{"compound": "4H-zinc sulfide", "space_group": "P6₃mc, #186", "system": "+1% uniaxial strain parallel to [0001]", "method": "HSE06+BSE", "589 nm refractive index with excitonic contributions included": 2.626, "lab value": "unstrained ZnS (cubic, F-43m): refractive index = 2.35 (at 633 nm, bulk)"}
{"compound": "zinc-blende gallium nitride", "space_group": "F4̄3m, #216", "method": "HSE06+BSE", "589 nm refractive index with excitonic contributions included": 2.436, "lab value": "refractive index = 2.3 (zinc blende, infrared)"}
{"compound": "diamond (carbon)", "system": "ε = -1.5% along [110], all other strain components zero", "method": "HSE06+BSE", "589 nm refractive index with excitonic contributions included": 2.510, "lab value": "unstrained C (diamond, Fd-3m): refractive index = 2.42 (average index)"}
{"compound": "Zn₂SiO₄ (zinc silicate)", "space_group": "I4̄2m, #121", "system": "12 GPa", "method": "HSE06+BSE", "589 nm refractive index with excitonic contributions included": 1.812, "lab value": "Zn2SiO4 (willemite) at ambient pressure: refractive index = 1.691 (natural mineral)"}
{"compound": "Mg2SSe", "space_group": "R-3m", "method": "HSE06+BSE", "589 nm refractive index with excitonic contributions included": 2.589}
{"compound": "CaSiGeO₅", "space_group": "C2/c, #15", "method": "HSE06+BSE", "589 nm refractive index with excitonic contributions included": 1.879}
{"compound": "Mg3ZnO4", "space_group": "Cmmm", "method": "HSE06+BSE", "589 nm refractive index with excitonic contributions included": 1.914}
{"compound": "Ba₃HfZr₂O₉", "space_group": "P3̄m1, #164", "method": "HSE06+BSE", "589 nm refractive index with excitonic contributions included": 2.209}
{"compound": "NaHSe", "space_group": "P21/m", "method": "HSE06+BSE", "589 nm refractive index with excitonic contributions included": 2.268}
{"compound": "Be₃ZnSe₄", "space_group": "P4̄3m, #215", "method": "HSE06+BSE", "589 nm refractive index with excitonic contributions included": 2.644}
{"compound": "Zn2HfO4", "space_group": "Imma", "method": "HSE06+BSE", "589 nm refractive index with excitonic contributions included": 2.059}
{"compound": "cubic barium zirconate", "system": "-2% uniaxial strain parallel to [001]", "method": "G0W0+BSE", "589 nm refractive index with excitonic contributions included": 2.239}
{"compound": "chalcopyrite beryllium silicon nitride", "space_group": "I4̄2d, #122", "system": "under biaxial strain of +1.5% in the (100) plane", "method": "HSE06+BSE", "589 nm refractive index with excitonic contributions included": 2.184}
{"compound": "CaAl2S4", "space_group": "I422", "method": "G0W0+BSE", "589 nm refractive index with excitonic contributions included": 2.224}
{"compound": "K2NiF4-type dicalcium silicate", "system": "+0.8% uniaxial strain parallel to [110]", "method": "HSE06+BSE", "589 nm refractive index with excitonic contributions included": 1.964, "lab value": "unstrained Ca2SiO4 (larnite): refractive index = 1.715 (at 589 nm, single tabulated value)"}
{"compound": "RbMgAgTe₂", "space_group": "I4̄m2, #119", "system": "+0.5% uniaxial strain parallel to [001]", "method": "G0W0+BSE", "589 nm refractive index with excitonic contributions included": 2.664}
{"compound": "Sr₄SiGeO₈", "space_group": "F222, #22", "system": "shear strain of +2.25% between the [100] and [001] directions", "method": "HSE06+BSE", "589 nm refractive index with excitonic contributions included": 1.804}
{"compound": "HgGaBr₄", "space_group": "P1̄, #2", "system": "6 GPa", "method": "G0W0+BSE", "589 nm refractive index with excitonic contributions included": 2.314}
{"compound": "ordered Hf₀.₅Zr₀.₅O₂", "space_group": "P2₁/c, #14", "method": "HSE06+BSE", "589 nm refractive index with excitonic contributions included": 2.201}
{"compound": "YAlO3", "space_group": "Imma", "system": "-1% uniaxial strain along [100]", "method": "HSE06+BSE", "589 nm refractive index with excitonic contributions included": 2.065, "lab value": "unstrained YAlO3 (Pnma): refractive index = 1.97 (mean index)"}
{"compound": "LuSBr", "space_group": "Pmmn, #59", "method": "HSE06+BSE", "589 nm refractive index with excitonic contributions included": 2.437}
{"compound": "LaScO₃ (lanthanum scandate)", "space_group": "Imma, #74", "method": "G0W0+BSE", "589 nm refractive index with excitonic contributions included": 2.127, "lab value": "LaScO3 (Pnma): refractive index = 2.15 (film, ellipsometry at 400 nm)"}
{"compound": "SnSiO4", "space_group": "Cmmm", "method": "G0W0+BSE", "589 nm refractive index with excitonic contributions included": 1.892}
{"compound": "SrPbHf2O6", "space_group": "Imm2", "system": "+2% uniaxial strain along [001]", "method": "HSE06+BSE", "589 nm refractive index with excitonic contributions included": 2.394}
{"compound": "Ba₂SiO₄ (barium orthosilicate)", "space_group": "I4/mmm, #139", "method": "HSE06+BSE", "589 nm refractive index with excitonic contributions included": 2.120, "lab value": "Ba2SiO4 (Pnma): refractive index = 1.83 (at 589 nm, greatest principal value, immersion)"}
{"compound": "CsKLa₂O₄", "space_group": "P6̄m2, #187", "method": "HSE06+BSE", "589 nm refractive index with excitonic contributions included": 2.059}
{"compound": "MgB2SeS3", "space_group": "Cm", "method": "HSE06+BSE", "589 nm refractive index with excitonic contributions included": 2.477}
{"compound": "Sr₂ZnO₂I₂", "space_group": "C2/m, #12", "method": "HSE06+BSE", "589 nm refractive index with excitonic contributions included": 2.239}
{"compound": "ferroelectric orthorhombic zirconia", "system": "under biaxial strain of -1% in the (010) plane", "method": "HSE06+BSE", "589 nm refractive index with excitonic contributions included": 2.348, "lab value": "unstrained ZrO2 (phase not stated): refractive index = 2.19"}
{"compound": "ordered Mg₀.₅Zn₀.₅Se", "space_group": "P4̄m2, #115", "system": "3 GPa", "method": "HSE06+BSE", "589 nm refractive index with excitonic contributions included": 2.622}
{"compound": "HfSnO4", "space_group": "I-4m2", "method": "HSE06+BSE", "589 nm refractive index with excitonic contributions included": 2.040}
{"compound": "ZnGa₂SiN₄", "space_group": "I4̄2m, #121", "system": "lattice fixed to that of ZnIn₂SiN₄", "method": "G0W0+BSE", "589 nm refractive index with excitonic contributions included": 2.517}